hybrid DFT (HSE06) gives Y2MoWO8 (space group C2) (remark: doubtful) a computed band gap Eg of 1.21 eV.

hybrid DFT (HSE06) predicts that Hf2ZnGa (space group Amm2) has a computed band gap Eg of 0.00 eV.

HISS+SOC predicts that AgCuGa2Se4 (space group I-42m) (in the AgCuAl2Se4 lattice) has a computed band gap Eg of 1.26 eV.

DFT (r2SCAN) gives Yb2BiTe (space group R-3m) (remark: doubtful: it relaxed to a cell whose proportions differ from the given one's by over 8%; 4f levels left out) a computed band gap Eg of 0.00 eV.

Experimentally, GaAl2N3 (alloy, P63mc) has a band gap of 4.87 eV (film, optical transmittance and reflectance). DSH predicts that GaAl2N3 (space group Immm) has a computed band gap Eg of 4.77 eV.

r²SCAN+SOC gives Li3Cl2At (space group Imm2) a computed band gap Eg of 3.37 eV.

HSE06+D3(BJ) predicts that HfW2S6 (space group P-31m) has a computed band gap Eg of 0.00 eV.

DFT-PBEsol gives MgScB4 (space group Pmma) (superlattice period 2 + 2) a computed band gap Eg of 0.00 eV.

r²SCAN+D3(BJ) gives TaTi2 (space group Cmmm) a computed band gap Eg of 0.00 eV.

hybrid DFT (HSE06) predicts that Ti6Sn2O (space group P-3m1) has a computed band gap Eg of 0.00 eV.

DFT-PBEsol gives Ca2LaBiO6 (space group C2/m) a computed band gap Eg of 1.50 eV.

HISS predicts that NaBaAgPbSe4 (space group I-4) has a computed band gap Eg of 1.58 eV.

DFT-PBEsol predicts that Al2PSb (space group C2/m) (in the Ga2PSb lattice) has a computed band gap Eg of 0.00 eV.

hybrid DFT (HSE06) gives Y3TiO (space group Pm-3m) (in the Y3ZrO lattice) a computed band gap Eg of 0.00 eV.

HSE12s gives PtAg5 (space group P4/mmm) a computed band gap Eg of 0.00 eV.

HISS+SOC gives Ba2Ca2SbTe2Cl (space group I4/mmm) a computed band gap Eg of 1.39 eV.

HSE12 predicts that SrNiAuZn (space group R3m) has a computed band gap Eg of 0.00 eV.

r²SCAN+D4 predicts that Na2MgSiTe4 (space group I-42m) (in the Na2MgSiSe4 lattice) has a computed band gap Eg of 0.79 eV.

hybrid DFT (HSE06) predicts that MgCd3S4 (space group P3m1) has a computed band gap Eg of 2.52 eV.

hybrid DFT (HSE06) gives Ca2Rh3Ni (space group R-3m) (uniaxial [1-100] strain of -2%) a computed band gap Eg of 0.00 eV.

DFT (LDA) gives Pb2HgSnSe4 (space group P2/m) a computed band gap Eg of 0.00 eV.

r²SCAN0 gives Na2AsPS4 (space group P1) a computed band gap Eg of 3.16 eV.

DFT (r2SCAN) predicts that BaSr3Cl8 (space group Pm-3m) has a computed band gap Eg of 5.83 eV.

MGGAC predicts that K2CdF6 (space group Fm-3m) (remark: doubtful: a missing or small moment may come from starting with too little spin, or none) has a computed band gap Eg of 0.00 eV.

HSE12s+SOC gives Ta6O (space group C2/m) ((001) biaxial strain, ε = +1.2%) a computed band gap Eg of 0.00 eV.

DD-r²SCANH gives Be3ZnSe4 (space group P-43m) (at 12 gigapascals) a computed band gap Eg of 3.73 eV.

hybrid DFT (HSE06) predicts that VCuNi (space group P-6m2) (in the VPtNi lattice) has a computed band gap Eg of 0.00 eV.

r²SCAN0 gives In2GaAlAs4 (space group I-4) a computed band gap Eg of 2.03 eV.

As measured, unstrained AgInTe2 (I-42d) has a band gap of 1.04 eV. hybrid DFT (HSE06) predicts that AgInTe2 (space group I-42m) ((110) biaxial strain, ε = -0.5%) has a computed band gap Eg of 1.71 eV.

HISS gives Ti3Pd5 (space group P4/mmm) ((001) biaxial strain, ε = -1.5%) a computed band gap Eg of 0.00 eV.

Experimentally, LuVO4 (I41/amd) has a band gap of 3.79 eV (normal-incidence reflectance maximum). SCAN0 gives scheelite LuVO4 a computed band gap Eg of 5.33 eV.

WC predicts that Pb3S2Se (space group C2/c) ((001) biaxial strain, ε = -2.4%) has a computed band gap Eg of 0.00 eV.